Calculated properties

compound, symmetry, case, theory, remark, result, experiment
Ag₄AuF, P4/mmm, -, r2SCAN, -, daylight transmittance of a 10 nm film 54 %, -
Ti3IrO, Cmcm, 193Ir Mössbauer spectrum, r2SCAN, -, Ir quadrupole splitting 3.81 mm/s; EFG tensor eigenvalue Vzz for Ir 23.1 ×10²¹ V/m²; asymmetry parameter of the electric field gradient at Ir 0.67, -
Pd₃Au₄Bi, I4/mmm, -, r2SCAN, -, EFG tensor eigenvalue Vzz for Au -5.11 ×10²¹ V/m²; asymmetry parameter of the electric field gradient at Au 0.67; size of the Au NMR quadrupolar coupling CQ 67.6 MHz; max. NQR freq. (Au) 36.2 MHz, -
CoAuSe4, P2/m, 197Au Mössbauer spectrum, r2SCAN, -, Au quadrupole splitting 2.60 mm/s; EFG tensor eigenvalue Vzz for Au 24.1 ×10²¹ V/m²; asymmetry parameter of the electric field gradient at Au 0.29, -
SrRh, P6₃/mmc, -, r2SCAN, -, daylight transmittance of a 10 nm film 38 %, -
ordered Hg₀.₅Zn₀.₅S, I4̄2d, -, r2SCAN, -, EFG tensor eigenvalue Vzz for Hg 5.66 ×10²¹ V/m²; asymmetry parameter of the electric field gradient at Hg 0.00; size of the Hg NMR quadrupolar coupling CQ 53.0 MHz; max. NQR freq. (Hg) 26.5 MHz, -
FeCo5Pt12, Cmmm, -, r2SCAN + SOC, -, Fe orbital magnetic moment (spin quantization axis along b) 0.064 μB; orbital magnetic moment of iron with spins along c 0.058 μB, -
Cs₂PdI₂Br₄, I4/mmm, -, r2SCAN+rVV10 shifted to the HSE06 gap, -, coefficient of direct absorption for 589 nm light 34 per μm, -
La₃CuGeSe₇, P6₃, at the r2SCAN+rVV10 geometry, "G0W0 and the Wannier-Mott model, for the lowest exciton, which may be dark or indirect", with the binding by the Wannier–Mott model, calculated optical gap 2.30 eV, "band gap = 2.0 eV (hexagonal, approximate value)"
CuP₁₀, P1̄, n-type conduction, r2SCAN + SOC, "The undoped crystal's own electrons and holes change the coefficient by 10 μV/K or more up to 10¹⁸ per cm³ at 900 K, and the second set's often at heavier doping and lower temperature too. Those values hang on the gap, and on giving electrons and holes the same relaxation time. r2SCAN usually makes a gap too narrow. HSE06 gives these bands a gap of 1.67 eV", Seebeck coefficient at 300 K and a carrier concentration of 1e+21 cm⁻³ -39 uV/K, -
CoNi₅Rh₂, Pbam, -, r2SCAN + SOC, -, Rh orbital moment for magnetization along the a axis 0.073 μB; Rh orbital magnetic moment (spin quantization axis along b) 0.073 μB, -
V₃RuIr₆, P2₁/m, -, r2SCAN, -, asymmetry parameter of the electric field gradient at Ru 0.46, -
Ca₄NiO₆, R3̄c, "Ni antisite on the Ca site, 6a site at (0, 0, 0.25)", HSE06, further charges may be stable, ε(+/0) − Ev 0.75 eV; Ec − ε(+/0) 2.29 eV, -
Mn₂Pd₃Pt₂, C2/m, -, r2SCAN, -, EFG tensor eigenvalue Vzz for Pt -2.99 ×10²¹ V/m²; asymmetry parameter of the electric field gradient at Pt 0.28, -
ordered In₀.₇₅Al₀.₂₅As, P4̄3m, missing Al atom, HSE06, further charges may be stable, ε(3+/+) − Ev 0.24 eV; Ec − ε(3+/+) 0.79 eV; ε(+/2−) − Ev 0.74 eV; Ec − ε(+/2−) 0.29 eV; ε(2−/3−) − Ev 0.86 eV; Ec − ε(2−/3−) 0.17 eV, -
Hf₃RhIr₂Al₃, P6̄2m, -, r2SCAN, -, EFG tensor eigenvalue Vzz for Ir 42.5 ×10²¹ V/m²; asymmetry parameter of the electric field gradient at Ir 0.00; size of the Ir NMR quadrupolar coupling CQ 839 MHz; max. NQR freq. (Ir) 420 MHz, -
V₅Fe₂, C2/m, -, r2SCAN + SOC, -, μ_orb of Fe (spins ∥ [301]) 0.037 μB; Fe orbital magnetic moment (spin quantization axis along b) 0.035 μB, -
LuN, Fm-3m, on the r2SCAN structure, G₀W₀@HSE06, -, calculated smallest valence-to-conduction band separation at the same k-point 1.98 eV, smallest direct gap = 1.55 eV (optical absorption edge)
tetragonal BaSe₃(001) covered by orthorhombic Pd₇Se₄(100), -, -, r2SCAN+rVV10, -, potential step due to the interface dipole -0.28 eV, -
KAgCO₃, Ibca, for T = 300 K, r2SCAN, -, lattice thermal conductivity along the a axis 1.6 W/(m·K), -
LaAuSi, P6₃/mmc, -, r2SCAN, -, EFG tensor eigenvalue Vzz for Au 47.0 ×10²¹ V/m²; asymmetry parameter of the electric field gradient at Au 0.00, -
SrIrSiO₆, P312, -, r2SCAN, -, EFG tensor eigenvalue Vzz for Ir 8.71 ×10²¹ V/m²; asymmetry parameter of the electric field gradient at Ir 0.13, -
SrAu₂Zn₂, I4/mmm, 197Au Mössbauer resonance, r2SCAN, -, Au quadrupole splitting -1.41 mm/s; EFG tensor eigenvalue Vzz for Au -13.3 ×10²¹ V/m²; asymmetry parameter of the electric field gradient at Au 0.00, -
V5Mn4Ir, P4/mmm, -, r2SCAN, -, EFG tensor eigenvalue Vzz for Ir -2.19 ×10²¹ V/m²; asymmetry parameter of the electric field gradient at Ir 0.00; size of the Ir NMR quadrupolar coupling CQ 43.2 MHz; max. NQR freq. (Ir) 21.6 MHz, -